Simulation summary

Crystal; Symmetry; experiment; Functional; B0 [GPa]
orthorhombic LuIrSi; Pnma; -; DFT-PBE; 157
CsNaBe2F6; I4/mmm; -; DFT (r2SCAN); 30
MnB4; Pnnm; MnB4 (monoclinic, Peierls-distorted, P21/c): bulk modulus 254 GPa (synchrotron powder X-ray diffraction in diamond anvil cell); DFT (r2SCAN); 280
hexagonal GdIrSn; P6̄2m; -; r2SCAN+rVV10; 131
Mo4PtB4; P2221; -; DFT-PBE; 293
Ti6BeGe2; P-62m; -; DFT (r2SCAN); 136
BaDy2NiO5; Immm; -; DFT-PBE; 134
B2 YIn; Pm3̄m; -; DFT (r2SCAN); 62
orthorhombic TaCo₂PH; Cmcm; -; DFT (r2SCAN); 263
hexagonal PaAu₂; P6/mmm; -; DFT (r2SCAN); 138
Y2AgAu4In; R-3m; -; DFT (r2SCAN); 101
monoclinic Li₃WO₃F₃; P2₁/m; -; r2SCAN+rVV10; 63